In the lab, Ag (Fm-3m) shows a volume of 17.05 Å³/atom (293 K, diffraction).
Task: estimate the LDA result for Ag (Im-3m).
Answer: average volume per atom 16.1 Å³ per atom

Task: estimate the r2SCAN result for CuMg₃Y₃Zn₂ (P-62m).
Answer: average volume per atom 22.2 Å³ per atom

Q: What does rev-vdW-DF2 give for CaFSbSe₂ (P4/nmm)?
A: The average volume per atom is 22.7 Å³ per atom.

Experiment gives AuCu (P4/mmm) a volume of 14.39 Å³/atom (diffraction).
Task: estimate the PBEsol result for AuCu (Pm-3m).
Answer: average volume per atom 14.2 Å³ per atom

Q: What does HSE06 give for TiMo2Si2Ge4 (C2)?
A: The average volume per atom is 14.5 Å³ per atom.

Q: What does HSE06 give for Bi₂FeO₆Sn (P2₁/c)?
A: The average volume per atom is 12.9 Å³ per atom.

Task: estimate the PET-MAD-S 1.6 (machine-learned potential) result for Mo₂Nb₂TaW (C2/m).
Answer: average volume per atom 16.8 Å³ per atom

Task: estimate the r2SCAN result for As₂Bi₂CaO₁₂Pb (C2).
Answer: average volume per atom 13.8 Å³ per atom

In experiments on W2Zr (Fd-3m), the volume is 18.51 Å³/atom (diffraction).
Q: What does r²SCAN+SOC give for W₂Zr (P6₃/mmc)?
A: The average volume per atom is 18.5 Å³ per atom.

Q: What does r2SCAN give for Ca₂Co₂Mg (C2/m) (remark: doubtful: it relaxed to a cell whose proportions differ from the given one's by over 8%)?
A: The average volume per atom is 21.8 Å³ per atom.

Task: estimate the MACE-MPA-0 (machine-learned potential) result for Bi₄O₃S₃ (Cc).
Answer: average volume per atom 25.3 Å³ per atom

As measured, HgNa4P2 (R-3m) has a volume of 26.32 Å³/atom (diffraction).
Q: What does MACE-MPA-0 (machine-learned potential) give for HgNa₄P₂ (R-3m)?
A: The average volume per atom is 26.1 Å³ per atom.

Q: What does HSE06 give for Sc2Ga3AlN6 (C2/m)?
A: The average volume per atom is 9.8 Å³ per atom.

Task: estimate the r2SCAN result for Ba₃Cu₂Ir₈Sb₆Sr (Fmm2).
Answer: average volume per atom 21.7 Å³ per atom

Task: estimate the rVV10 result for HfSe₁₀Zr (Amm2).
Answer: average volume per atom 27.0 Å³ per atom

As measured, ZnTe (F-43m) has a volume of 28.22 Å³/atom (diffraction).
Q: What does Stillinger-Weber (force field) give for zinc telluride (ZnTe)?
A: The average volume per atom is 28.4 Å³ per atom.